Task: estimate the r2SCAN meta-GGA result for SnPd4La2Ge3 (space group P-4m2).
Answer: imaginary part of the dielectric constant due to interband transitions at 0.5 eV 57, imaginary part of the dielectric constant due to interband transitions at 0.75 eV 36, imaginary part of the dielectric constant due to interband transitions at 1 eV 26, imaginary part of the dielectric constant due to interband transitions at 1.25 eV 21, imaginary part of the dielectric constant due to interband transitions at 1.5 eV 16 and imaginary part of the dielectric constant due to interband transitions at 2 eV 13

Q: What does r2SCAN+U give for NiMg2O4 (space group Imma)?
A: The minimum nickel–oxygen bond distance d_min is 1.87 Å and the minimum magnesium–oxygen bond distance d_min is 1.90 Å.

Q: What does r2SCAN+rVV10 give for LiH2SI (space group Pmma)?
A: The CBM effective mass is 0.50 m₀.

Task: estimate the r2SCAN meta-GGA result for Pt2RhRu (space group P4mm).
Answer: partial DOS of Ru 4d states at E_F per eV and Ru atom 1.06, partial DOS of Rh 4d states at E_F per eV and Rh atom 0.92 and partial DOS of Pt 5d states at E_F per eV and Pt atom 0.61

Q: What does r2SCAN+U give for trirutile Fe2LiF6 (space group P42nm)?
A: The Néel temperature is 97 K, the mean-field transition temperature T_MF is 157 K, the Curie–Weiss temperature is -129 K, the spin wave (SW) bandwidth W_SW is 21 meV, the maximum magnon propagation speed is 5.4 km s⁻¹ and the slowest spin-wave velocity v_sw is 3.2 km s⁻¹.
Measurements on it find a Néel temperature of 105 K (by neutron diffraction, on a powder).

Q: What does r2SCAN meta-GGA give for ZnCu2Pt5Y2 (space group P4/mbm)?
A: The n(Y 4d) per atom summed over filled states is 2.1, the DOS-weighted average of E − E_F over occupied Y 4d states is -3.48 eV, the n(Pt 5d) per atom summed over filled states is 9.1, the DOS-weighted average of E − E_F over occupied Pt 5d states is -3.34 eV, the n(Cu 3d) per atom summed over filled states is 9.7 and the DOS-weighted average of E − E_F over occupied Cu 3d states is -3.29 eV.

Task: estimate the HSE06 hybrid DFT result for K3PtHS2O6Cl2 (space group Cmc21).
Answer: theoretical energy gap 4.59 eV

Q: What does r2SCAN+rVV10 give for NpPbTlCl6 (space group P-31c)?
A: The convex hull distance ΔE_hull is 90 meV per atom, the cohesive energy is 3.83 eV per atom, the ρ is 4.75 g cm⁻³ and the formation energy E_f calculated with spin–orbit coupling (SOC) is -1.716 eV per atom.

Task: estimate the r2SCAN meta-GGA result for Zn4LaCa2Si4 (space group Immm).
Answer: C11 160 GPa, C12 37.8 GPa, C13 43.5 GPa, C22 116 GPa, C23 38.0 GPa and C33 161 GPa

Task: estimate the r2SCAN meta-GGA result for FeRh4Ge2 (space group R-3m).
Answer: G-modulus 83.6 GPa, modulus of elasticity 221 GPa, Poisson ratio 0.32, ρ 10.1 g cm⁻³, hydrostatic bulk modulus 204 GPa and universal anisotropy index A^U 0.04

Q: What does r2SCAN meta-GGA give for Hf2AgS4 (space group Fd-3m)?
A: The theoretical band gap in the presence of spin-orbit coupling is 0.00 eV.

Task: estimate the r2SCAN meta-GGA result for Al3Cu7La2 (space group P2/m).
Answer: formation energy per atom -0.34 eV per atom

Q: What does r2SCAN+rVV10 give for RbTlHg2Cl8 (space group P-1)?
A: The minimum mercury–chlorine bond distance d_min is 2.35 Å, the minimum thallium–chlorine bond distance d_min is 2.47 Å and the minimum rubidium–chlorine bond distance d_min is 3.17 Å.

Q: What does r2SCAN+rVV10 give for Y2CI2 (space group P-3m1)?
A: The convex hull distance ΔE_hull is 0.0 meV per atom, the cohesive energy is 5.07 eV per atom, the ρ is 5.46 g cm⁻³ and the formation energy E_f calculated with spin–orbit coupling (SOC) is -1.196 eV per atom.

Q: What does r2SCAN meta-GGA give for PtCa3Sr (space group Cmmm)?
A: The volume-specific absorption cross-section σ_abs/V of a small sphere in H₂O (400–700 nm) is 51 μm²/μm³ and the volume-specific absorption cross-section σ_abs/V of a small sphere in H₂O (700–1350 nm) is 7.0 μm²/μm³.

Q: What does r2SCAN meta-GGA give for RhMgNa2O4 (space group P2/m)?
A: The mean Bader charge on sodium atoms is 0.86 e, the mean Bader charge on magnesium atoms is 1.74 e, the mean Bader charge on rhodium atoms is 1.53 e and the mean Bader charge on oxygen atoms is -1.25 e.

Task: estimate the r2SCAN+rVV10 result for Ag2GeTeS2 (space group Imm2).
Answer: principal EFG component V_zz at the Ag site 6.17 ×10²¹ V/m², EFG asymmetry parameter η at the Ag site 0.47, principal EFG component V_zz at the Ge site -6.96 ×10²¹ V/m², EFG asymmetry parameter η at the Ge site 0.64, size of the Ge NMR quadrupolar coupling C_Q 33.0 MHz and highest-frequency Ge NQR line 5.31 MHz

Task: estimate the r2SCAN+U result for GaCu2NdSr2O7 (space group Ima2) (remark: 4f levels left out).
Answer: convex hull distance ΔE_hull 0.0 meV per atom, ρ 6.02 g cm⁻³ and net magnetisation without the 4f contribution 0.00 μB per formula unit

Q: What does r2SCAN meta-GGA give for InCu4Ho (space group F-43m)?
A: The real part of the relative permittivity at 633 nm is -21 and the imaginary part of the relative permittivity at 633 nm is 40.

Task: estimate the r2SCAN+rVV10 shifted to the HSE06 gap result for In2YCsBr6 (space group R3).
Answer: long-wavelength refractive index 1.97, high-frequency dielectric constant 3.87, refractive index at a wavelength of 589 nm 2.06, long-wavelength birefringence 0.030, birefringence at a wavelength of 589 nm 0.037 and Abbe number V_d 15

Task: estimate the r2SCAN+U result for VSbO2Br (space group P21/m).
Answer: average volume per atom 17.9 Å^3/atom

Task: estimate the r2SCAN meta-GGA result for SnIn5Sc6 (space group Immm).
Answer: principal EFG component V_zz at the Sn site -15.9 ×10²¹ V/m² and EFG asymmetry parameter η at the Sn site 0.04

Task: estimate the r2SCAN+rVV10 result for C22H12F8N6NiO2 (space group P-1).
Answer: n(Ni 3d) per atom summed over filled states 8.5, mean energy of the filled nickel 3d states measured from the valence band edge -1.15 eV, n(C 2p) per atom summed over filled states 2.3, mean energy of the filled carbon 2p states measured from the valence band edge -5.97 eV, n(O 2p) per atom summed over filled states 4.6 and mean energy of the filled oxygen 2p states measured from the valence band edge -4.30 eV

Q: What does r2SCAN meta-GGA give for Ni4MnGe (space group C2/m)?
A: The average volume per atom is 11.4 Å^3/atom.